formula & symmetry & system & theory & atomic volume [Å³ per atom] & lab value \\
\hline
Ag$_2$Zn$_2$AlGaS$_6$ & P1, #1 & - & r2SCAN50 & 20.7 & - \\
FeB-type HfSi & - & P = 7.5 GPa & PET-OMAD-S (machine-learned potential) & 16.0 & HfSi (Pnma) at ambient pressure: volume 16.97 Å³/atom (diffraction) \\